Simulation summary

Calculations on ordered CdSe0.5Te0.5 (P-4m2, No. 115) (ε_biax = +2% in the (001) plane) with PBEsol (remark: without LO-TO splitting) yield a highest phonon wavenumber at q = 0 (without LO–TO splitting) of 167 cm^-1.
With PET-MAD-S 1.6 (machine-learned potential), we obtain for a freestanding sheet of bismuth triiodide (remark: without LO-TO splitting) a highest phonon wavenumber at q = 0 (without LO–TO splitting) of 145 cm^-1.
Calculations on SrBr2 (P42/mnm) with vdW-DF-C09 (remark: without LO-TO splitting) yield a highest phonon wavenumber at q = 0 (without LO–TO splitting) of 168 cm^-1.
With MACE-MPA-0 (machine-learned potential), we obtain for FePdNi2 (R3m, No. 160) (remark: without LO-TO splitting) a highest phonon wavenumber at q = 0 (without LO–TO splitting) of 276 cm^-1.
With PET-OMat-S (machine-learned potential), we obtain for NaCl-type scandium phosphide (remark: without LO-TO splitting) a highest phonon wavenumber at q = 0 (without LO–TO splitting) of 272 cm^-1.
Calculations on delafossite CuInO2 (R-3m) (+2.25% biaxial strain in the (11-20) plane) with PW91 (remark: without LO-TO splitting) yield a highest phonon wavenumber at q = 0 (without LO–TO splitting) of 591 cm^-1. Experiment gives unstrained CuInO2 (3-layer polytype, R-3m) a highest zone-centre phonon of 678 cm⁻¹ (powder, Raman).
Calculations on Cu2PbPAs (P4mm, No. 99) with PET-OMat-S (machine-learned potential) (remark: without LO-TO splitting) yield a highest phonon wavenumber at q = 0 (without LO–TO splitting) of 237 cm^-1.
Calculations on Cd3Zn3SSe5 (P3m1, No. 156) with PBE (remark: without LO-TO splitting) yield a highest phonon wavenumber at q = 0 (without LO–TO splitting) of 298 cm^-1.
With PBE, we obtain for lithium niobite (P6_3/mmc, No. 194) (ε_biax = -1% in the (0001) plane) (remark: without LO-TO splitting) a highest phonon wavenumber at q = 0 (without LO–TO splitting) of 699 cm^-1.
Calculations on Ge2ZrSiO6 (Pmm2, No. 25) with SevenNet-0 (machine-learned potential) (remark: without LO-TO splitting) yield a highest phonon wavenumber at q = 0 (without LO–TO splitting) of 1001 cm^-1.
With PET-OMat-S (machine-learned potential), we obtain for ordered InP0.5Sb0.5 (R-3m, No. 166) (remark: without LO-TO splitting) a highest phonon wavenumber at q = 0 (without LO–TO splitting) of 172 cm^-1.
Calculations on MoSTe (R3m, No. 160) (ε_biax = -2.4% in the (0001) plane) with PET-MAD-S 1.6+D3(BJ) (machine-learned potential) (remark: without LO-TO splitting) yield a highest phonon wavenumber at q = 0 (without LO–TO splitting) of 402 cm^-1.
Calculations on Ga2InSbAs2 (P3m1, No. 156) with PBEsol (remark: without LO-TO splitting) yield a highest phonon wavenumber at q = 0 (without LO–TO splitting) of 244 cm^-1.
Calculations on a freestanding sheet of tantalum ditelluride with r2SCAN (remark: without LO-TO splitting) yield a highest phonon wavenumber at q = 0 (without LO–TO splitting) of 218 cm^-1.
Calculations on ordered CdTe0.5S0.5 (P-4m2, No. 115) with BLYP (remark: without LO-TO splitting) yield a highest phonon wavenumber at q = 0 (without LO–TO splitting) of 205 cm^-1.
Calculations on ordered Ge0.375Si0.625 (Pmm2, No. 25) (under biaxial strain of +4.5% in the (001) plane, other dimensions fixed) with SevenNet-0 (machine-learned potential) (remark: without LO-TO splitting) yield a highest phonon wavenumber at q = 0 (without LO–TO splitting) of 367 cm^-1.
With LDA, we obtain for Pb3MgO4 (P4/mmm, No. 123) (remark: without LO-TO splitting) a highest phonon wavenumber at q = 0 (without LO–TO splitting) of 586 cm^-1.
With SevenNet-l3i5 (machine-learned potential), we obtain for Sc2CO (R3m) (remark: without LO-TO splitting) a highest phonon wavenumber at q = 0 (without LO–TO splitting) of 690 cm^-1.
Calculations on LiAgPbN2 (P-4m2, No. 115) with PET-OMat-S (machine-learned potential) (remark: without LO-TO splitting) yield a highest phonon wavenumber at q = 0 (without LO–TO splitting) of 452 cm^-1.
Calculations on ordered Hf0.5Zr0.25Ti0.25O2 (I-42m, No. 121) with PBEsol (remark: without LO-TO splitting) yield a highest phonon wavenumber at q = 0 (without LO–TO splitting) of 732 cm^-1.
Calculations on ordered Sc0.5Al0.5N (P3m1, No. 156) (at a pressure of 20 GPa) with PBEsol (remark: without LO-TO splitting) yield a highest phonon wavenumber at q = 0 (without LO–TO splitting) of 757 cm^-1.
Calculations on ordered AlP0.25As0.5Sb0.25 (Pmm2, No. 25) (uniaxial [100] strain of +0.8%) with PBEsol (remark: without LO-TO splitting) yield a highest phonon wavenumber at q = 0 (without LO–TO splitting) of 412 cm^-1.
Calculations on In2AlP3 (P3m1, No. 156) with PET-MAD-S 1.6+D3(BJ) (machine-learned potential) (remark: without LO-TO splitting) yield a highest phonon wavenumber at q = 0 (without LO–TO splitting) of 436 cm^-1.
With PBEsol, we obtain for rock salt silver chloride (Fm-3m, No. 225) (uniaxial [110] strain of +0.75%) (remark: without LO-TO splitting) a highest phonon wavenumber at q = 0 (without LO–TO splitting) of 119 cm^-1. Experimentally, unstrained AgCl (Fm-3m) has a highest zone-centre phonon of 105 cm⁻¹ (290 K, far-infrared reflection).